Simulation summary

Experiment gives AlTaO4 (C2/m) a thermal conductivity of 3.9 W/(m K) (polycrystal, 94.5% dense, 298 K, laser flash with DSC heat capacity). According to Boltzmann equation in PET-MAD, on a structure that the potential relaxed and DFT didn't, AlTaO4 [I4_1md, no. 109] (temperature: 300) has a share of the lattice thermal conductivity that is tunnelling between modes at 300 K by the Boltzmann equation in a learned potential of 5.06 %, a share of the heat-carrying phonons' scattering that is by four-phonon collisions at 300 K by the Boltzmann equation in a learned potential of 4.5 %, a free path beyond which half of the heat is carried at 300 K by the Boltzmann equation in a learned potential of 44.2 nm, a lattice thermal conductivity along a at 300 K by the Boltzmann equation in a learned potential of 11.00 W/(m K), a lattice thermal conductivity along b at 300 K by the Boltzmann equation in a learned potential of 11.00 W/(m K) and a lattice thermal conductivity along c at 300 K by the Boltzmann equation in a learned potential of 14.53 W/(m K). At the Boltzmann equation in PET-MAD, on a structure that the potential relaxed and DFT didn't level, MgV2O6 [C2/m, no. 12] (temperature: 300) shows a mean lattice thermal conductivity at 300 K by the Boltzmann equation in a learned potential of 4.46 W/(m K), a lattice thermal conductivity in its best direction at 300 K by the Boltzmann equation in a learned potential of 6.19 W/(m K), a lattice thermal conductivity in its worst direction at 300 K by the Boltzmann equation in a learned potential of 3.04 W/(m K), a ratio of the best direction's lattice thermal conductivity to the worst's at 300 K by the Boltzmann equation in a learned potential of 2.04, a mean lattice thermal conductivity with one isotope of each element at 300 K by the Boltzmann equation in a learned potential of 4.47 W/(m K) and a mean width of the phonons, as a share of their frequency, at 300 K by the Boltzmann equation in a learned potential of 3.88 %. At the r2SCAN level, YBiAl2O6 [R3, no. 146] shows a volume of 10.5 Å³ per atom. According to r2SCAN, Re3IrSi4 [R3, no. 146] has a shear modulus of 103 GPa and a Young's modulus of 272 GPa.